Q: What does r2SCAN give for monoclinic Ag₄Al₂CoMnS₈ (space group #5)?
A: The calculated energy gap is 0.00 eV.

Q: What does MACE-MPA-0 (machine-learned potential) give for tetragonal Ca₃Pd₄Zr (space group #123)?
A: The GH is 27.04 GPa, the E_Hill is 70.94 GPa, the c11 is 96.99 GPa, the c12 is 52.01 GPa, the c13 is 45.16 GPa and the c33 is 88.41 GPa.

Task: estimate the rev-vdW-DF2 result for the (112̄0) face of trigonal Co₃NiRh₂ (space group #156) (7.7 Å thick layer) (remark: doubtful: it includes the strain energy of another functional's geometry).
Answer: γ_surf 2.68 J m⁻²

Task: estimate the OFR2 result for Mn4SnO8 (space group C2/m) (remark: not the ground state).
Answer: highest spin moment of any atom 3.685 μ_B

Task: estimate the SG4 result for tetragonal Co₂Nb₂Rh (space group #127).
Answer: density of electronic states g(E) within roughly 0.4 eV on either side of the Fermi level 0.892 states/eV per atom

Task: estimate the PBEsol result for tetragonal AlMn₃V₂ (space group #123) (remark: without LO-TO splitting).
Answer: highest optical phonon frequency at Γ 349 cm^-1

Task: estimate the r²SCAN+rVV10 result for Co_Cu (site 2 of 2) in enargite-type copper selenophosphate (site fraction 1/12) (remark: doubtful: it includes the strain energy of another functional's geometry).
Answer: substitution energy E_sub 0.42 eV

Q: What does r2SCAN give for monoclinic IrTe₅ (space group #12)?
A: The a-axis lattice constant is 12.73 Å, the lattice parameter b is 4.081 Å, the length of lattice vector c is 7.734 Å, the ρ is 7.964 g/cm3, the nearest-neighbor distance averaged over all atoms is 2.739 Å and the β (conventional cell) is 120.5 °.

Task: estimate the r2SCAN result for the (112̄0) face of rhombohedral PbSnO₃ (lead metastannate) (space group #167) (8.7 Å thick layer).
Answer: ionization potential (IP) 5.80 eV

Task: estimate the HSE06 result for Mn3Si (space group R-3m) (remark: doubtful).
Answer: cell volume per atom 16.0 Å³/atom
In the lab, Mn3Si (Fm-3m) shows a volume of 11.71 Å³/atom (diffraction).

Q: What does r2SCAN give for rhombohedral GaNiRu₂Sc₄ (space group #166)?
A: The density of electronic states g(E) within roughly 0.4 eV on either side of the Fermi level is 0.499 states/eV per atom.

Task: estimate the TM result for Nb_Ta (next to 3 Se and 3 Te) in trigonal Se₃TaTeW (space group #156) (site fraction 1/8) (remark: doubtful: the cells may differ in a second way, such as a distortion that only some of them made, so their differences needn't come from the stated change).
Answer: density of electronic states g(E) within roughly 0.4 eV on either side of the Fermi level 0.400 states/eV per atom

Q: What does PBEsol give for Mn4FeAl5 (space group P4/mmm)?
A: The calculated energy gap is 0.00 eV.

Task: estimate the LDA result for tetragonal Al₆Ta (space group #139).
Answer: density of electronic states g(E) within roughly 0.2 eV on either side of the Fermi level 0.366 states/eV per atom

Task: estimate the PET-OMAD-S (machine-learned potential) result for monoclinic Ge₃Hg₄S₄Si (space group #8).
Answer: enthalpy of formation -0.16 eV atom⁻¹

Q: What does HSE12 give for the (110) face of monoclinic NbO₄V (space group #15) (8.8 Å thick layer)?
A: The conduction band minimum below the vacuum level is 3.55 eV.